Computed values

r2SCAN gives TiWGe2Si2 [F222] a heat of formation of -0.22 eV/atom. rMS-RPBEl predicts that rhombohedral NaRhF6 [R-3] (remark: doubtful: it relaxed to a cell whose proportions differ from the given one's by over 8%) has a heat of formation of -1.69 eV/atom. HSE06 predicts that low-temperature orthorhombic sodium cyanide [Pmmn] has a heat of formation of -0.23 eV/atom. When NaCN (B1, Fm-3m) is measured, the formation enthalpy is -90.7 kJ/mol (298 K). PBEsol+D3 gives orthorhombic Li2ZnSiS4 [Pmn21] a heat of formation of -1.10 eV/atom. PBEsol gives monoclinic Ti2Ag3 [C2/m] a heat of formation of 0.07 eV/atom. MACE-MPA-0+D3(BJ) (machine-learned potential) gives triclinic In5SnBiSb2Te [P1] a heat of formation of -0.03 eV/atom. BEEF-vdW predicts that monoclinic LiNiO2 (lithium nickel oxide) [P21/c] has a heat of formation of -1.34 eV/atom. Experiment gives LiNiO2 (R-3m) a formation enthalpy of -593.2 kJ/mol (powder, 298 K, high-temperature oxide melt drop solution calorimetry). TM gives tetragonal ScHf2Rh3 [P4/mmm] a heat of formation of -0.88 eV/atom.